Simulation summary

Compound; Space group; System; Functional; Remark; Calculated E_gap [eV]; measured
zinc-blende CdTe; F-43m; -; B3LYP+D3(BJ); -; 1.89; band gap = 1.45 eV (298 K)
Fe1 Ru1; Pm-3m; +1% (001) biaxial strain; PBE; -; 0.00; -
Cu1 La2 Pd1 Sb4; P-4m2; +3% (001) biaxial strain; PBE; -; 0.00; -
AgLi2N; P4/mmm; -; LDA; -; 0.24; -
ordered Sn0.25Si0.75O2; C2/m; uniaxial strain ε = -2% along [010]; HSE06@PBE; -; 5.27; -
Br1 N1 Sr2; R-3m; -; HSE06@PBE; -; 3.06; -
La2RhZn; P4/mmm; -; SCAN; -; 0.00; -
Bi1 Cl3; Pm-3m; -; GLLB-SC; -; 2.30; -
ordered Sn0.25Si0.75; R3; -; SCAN; -; 0.59; -
ordered In0.5Al0.5N; P3m1; -; r²SCAN; -; 0.86; In0.5Al0.5N (alloy, wurtzite, P63mc): optical gap = 2.56 eV (film, sputtered on sapphire, degenerate n-type 10^20-10^21 cm-3, Burstein-Moss shifted)
O6 Sr1 Ti2 Zr1; P4/mmm; 12 GPa; LDA; -; 0.00; -
SnGeSSe3; P3m1; +1% uniaxial strain along [1-100]; HSE06; -; 0.61; -
C1 N6 Ti7; R-3m; uniaxial strain ε = +1.2% along [0001]; PBE; -; 0.00; -
CdI2-type HfSe2; -; uniaxial strain ε = -1.6% along [11-20]; PBE+D3(BJ); doubtful: the gap is so narrow that the bands may be crossed or inverted; 0.09; unstrained HfSe2 (P-3m1): band gap = 1.13 eV
ordered GaP0.5Sb0.5; P3m1; in the In2PSb lattice; HSEsol; -; 0.00; -
Lu1 O7 Si2 Y1; C2; -; PBE; -; 4.78; -
ScGaN2; R-3m; on the lattice of ScInN2; PBE; -; 1.45; -
NaZnCO3F; P-6m2; -; HSE06@PBE; -; 3.89; -
NaBiTi2O6; P4mm; at 4 GPa; HSEsol; -; 3.70; Bi0.5Na0.5TiO3 (rhombohedral perovskite, R3c) at ambient pressure: band gap = 3.3 eV
MgZnO2; P4/mmm; +3% biaxial strain in the (001) plane, other dimensions held; WC; -; 1.19; MgZnO2 (alloy, P63mc): band gap = 4.5 eV (film)
Pb2SeTe; P4mm; +0.5% uniaxial strain along [001]; PBEsol; -; 0.40; unstrained PbSe0.5Te0.5 (alloy, Fm-3m): band gap = 0.3 eV (300 K, optical gap)
Fe2 Ni1 Pt1; Pmmm; in the Ru2PtNi lattice; PBEsol; -; 0.00; -
GeSiC2; R3m; -; PBE0; -; 2.97; -
ordered Mg0.5Cd0.5S0.75Se0.25; Cmmm; +1% (010) biaxial strain; PBEsol+D3(BJ); -; 0.00; -
BaSrTiNbO6; F-43m; -; PBEsol; -; 0.00; -
Sc2AlN3; I4/mmm; -; r2SCAN0; -; 2.40; -
O4 Pt1 Ru1; Cmmm; ε = +1.5% along [010], all other strain components zero; PBEsol; -; 0.00; -
ordered CuAl0.5Ga0.5O2; P-3m1; -; PBE; -; 1.20; CuAl0.5Ga0.5O2 (alloy, R-3m): band gap = 2.84 eV (optical absorption)
ordered Zr0.5Ti0.5Ge; R-3m; uniaxial strain ε = -1.6% along [0001]; rev-vdW-DF2; -; 0.00; -
Se2 Zr1; Pca21; -; PBEsol; -; 0.47; Se2 Zr1 (P-3m1): band gap = 1.18 eV
ordered Al0.5Ga0.5P0.75As0.25; Pm; ε = +1.6% along [100], all other strain components zero; PBEsol; -; 1.05; -
Hf1 Se4 Sn1; P-3m1; 3 GPa; HSE06; doubtful: the k-points may have missed a band edge, or a crossing of bands; 0.58; -